SrGdCuTe3 (Cmcm) by r2SCAN+rVV10 -> cell volume per atom 29.7 Å3/atom
CrTh2N3 (Immm) by r2SCAN meta-GGA -> average volume of chromium atoms by Bader partitioning 12.2 Å^3, average volume of thorium atoms by Bader partitioning 18.6 Å^3, average volume of nitrogen atoms by Bader partitioning 12.8 Å^3
Rb2NaGaBi2 (Ibam) by r2SCAN+rVV10 -> mean Bader charge on rubidium atoms 0.72 e, mean Bader charge on sodium atoms 0.78 e, mean Bader charge on gallium atoms 0.20 e, mean Bader charge on bismuth atoms -1.20 e
Ag5In2F12 (C2/m) by r2SCAN meta-GGA -> electron effective mass for density of states calculations 12 m_e, Nc at 300 K 1.1e+21 cm^-3, CB1–CB2 separation within the CBM spin channel 1.16 eV, energy separation to the opposite-spin conduction band minimum 1.14 eV, effective mass (holes) 6.9 m_e, hole density-of-states effective mass 13 m_e
Sr2NiAs2 (C2/m) by r2SCAN meta-GGA -> formation energy per atom -1.01 eV atom⁻¹
FeIF3 (P21/c) by r2SCAN+U -> cell volume per atom 21.5 Å3/atom
Zr6ZnSn (Pm-3) by r2SCAN meta-GGA -> compression modulus 102 GPa
S (Cc) by r2SCAN+rVV10 -> electron effective mass for density of states calculations 2.6 m_e, Nc at 300 K 1.1e+20 cm^-3, energy separation between the two lowest conduction bands 0.41 eV, effective mass (holes) 1.7 m_e, hole density-of-states effective mass 2.9 m_e, VB effective density of states at 300 K 1.3e+20 cm^-3
Ca3Ga4Ge2 (C2/m) by r2SCAN meta-GGA -> average volume of calcium atoms by Bader partitioning 14.9 Å^3, average volume of gallium atoms by Bader partitioning 24.3 Å^3, average volume of germanium atoms by Bader partitioning 30.1 Å^3
WFe4Ni (F-43m) by r2SCAN meta-GGA -> density of states at the Fermi energy 0.87 per eV per atom
C6H6As2Cl4N2 (P-1) by r2SCAN+rVV10 shifted to the HSE06 gap -> index of refraction at 30° to the a-axis for a wavelength of 589 nm 1.83, n at 589 nm along the indicatrix axis 27° from the crystallographic c axis 1.99, refractive index for 589 nm light polarised at an angle of 31° to the b-axis 2.07
K2CuCl3 (Pnma) by r2SCAN+rVV10 shifted to the HSE06 gap -> RI (long-wavelength limit) 1.68, high-frequency dielectric constant 2.82, real part of the complex refractive index at 589 nm 1.70, long-wavelength birefringence 0.027, birefringence at a wavelength of 589 nm 0.034, Vd 39
MnPd6Sb2 (C2/m) by r2SCAN meta-GGA -> Sb 5p PDOS per atom integrated over occupied states 3.4, occupied Sb 5p band center relative to the Fermi level -4.59 eV
TaNiRh (P63/mmc) by r2SCAN meta-GGA -> interband part of Im ε(ω) at a photon energy of 0.5 eV 72, interband part of Im ε(ω) at a photon energy of 0.75 eV 57, interband part of Im ε(ω) at a photon energy of 1 eV 40, interband part of Im ε(ω) at a photon energy of 1.25 eV 38, interband part of Im ε(ω) at a photon energy of 1.5 eV 27, interband part of Im ε(ω) at a photon energy of 2 eV 16
CaTa2Al4 (I4/mmm) by r2SCAN meta-GGA -> average volume of calcium atoms by Bader partitioning 13.3 Å^3, average volume of tantalum atoms by Bader partitioning 21.6 Å^3, average volume of aluminum atoms by Bader partitioning 18.6 Å^3
C9H10N2 (P21) by r2SCAN+rVV10 -> m*h,∥c 2.1 m_e, mh* (∥ b) 3.3 m_e
BaMg2Ag2Sn2 (R-3m) by r2SCAN meta-GGA -> barium electric field gradient (Vzz) -0.59 ×10²¹ V/m², Ba quadrupolar asymmetry parameter ηQ 0.00, magnitude of CQ(Ba) 3.36 MHz, maximum barium nuclear quadrupole resonance (NQR) frequency 1.68 MHz, magnesium electric field gradient (Vzz) 0.36 ×10²¹ V/m², Mg quadrupolar asymmetry parameter ηQ 0.00
AgMg2WO6 (P21/c) by r2SCAN meta-GGA -> elastic stiffness constant C11 250 GPa, elastic stiffness constant C12 115 GPa, elastic stiffness constant C13 83.0 GPa, elastic stiffness constant C22 299 GPa, elastic stiffness constant C23 90.1 GPa, elastic stiffness constant C33 163 GPa
Ra2HgO2Br2 (C2/m) by r2SCAN+rVV10 -> energy offset between the first and second valence bands 0.00 eV
Cr3S4 (P63/m) by r2SCAN meta-GGA -> average volume of chromium atoms by Bader partitioning 9.7 Å^3, average volume of sulfur atoms by Bader partitioning 23.2 Å^3
Na6TiI8 (R-3m) by r2SCAN+U+rVV10 -> average spin moment per Ti atom including induced moments 2 μB
Y3Rh3In2Sn (Amm2) by r2SCAN meta-GGA -> elastic shear modulus 29.0 GPa, Young modulus 79.9 GPa, Poisson's ratio (μ) 0.38, ρ 8.08 g/cm^3, K 108 GPa, universal anisotropy index A^U 1.1
EuZn2Ge2 (I4/mmm) by r2SCAN meta-GGA -> formation energy per atom -0.45 eV atom⁻¹
Li6Gd(BO3)3 (P21/c) by r2SCAN meta-GGA -> formation energy per atom -2.65 eV atom⁻¹
Ho(TeO3)Cl (Pnma) by r2SCAN shifted to the HSE06 gap -> RI at 589 nm (along a) 1.84, refractive index n along [010] at λ = 589 nm 1.89, refractive index nc at 589 nm 1.93
Ba2TiSe4 (P21/m) by r2SCAN+rVV10 -> Ba 5p PDOS per atom integrated over occupied states 6.0, occupied Ba 5p band centre relative to the VBM -12.34 eV, Ti 3d PDOS per atom integrated over occupied states 2.7, occupied Ti 3d band centre relative to the VBM -1.69 eV, Se 4p PDOS per atom integrated over occupied states 5.0, occupied Se 4p band centre relative to the VBM -1.55 eV
BiB2O4(OH) (P31) by r2SCAN meta-GGA -> computed minimum direct band gap 4.46 eV, computed Eg^SOC 3.33 eV [observed: band gap 4.28 eV (powder, 295 K, UV-Vis diffuse reflectance)]
RbTl2NpCl6 (R3) by r2SCAN+rVV10 -> electron effective mass for density of states calculations 19 m_e, Nc at 300 K 2e+21 cm^-3, CB1–CB2 separation within the CBM spin channel 0.11 eV, energy separation to the opposite-spin conduction band minimum 0.56 eV, hole density-of-states effective mass 19 m_e, VB effective density of states at 300 K 2e+21 cm^-3
CsKCl6 (P2/m) by r2SCAN+rVV10 -> formation energy per atom -1.28 eV atom⁻¹
LiYP4O12 (C2/c) by r2SCAN meta-GGA -> mean Bader charge on lithium atoms 0.91 e, mean Bader charge on yttrium atoms 2.41 e, mean Bader charge on phosphorus atoms 3.89 e, mean Bader charge on oxygen atoms -1.57 e
ScZn2 (P-62m) by r2SCAN meta-GGA -> Re(ε) at 633 nm -3.0, imaginary part of the dielectric function at 633 nm 24
V3OI7 (P3m1) by r2SCAN+U+rVV10 shifted to the HSE06 gap -> RI (long-wavelength limit) 2.71, high-frequency dielectric constant 7.32, real part of the complex refractive index at 589 nm 2.21, long-wavelength birefringence 0.473, birefringence at a wavelength of 589 nm 0.328, direct optical absorption onset E_onset at 1 μm⁻¹ 1.26 eV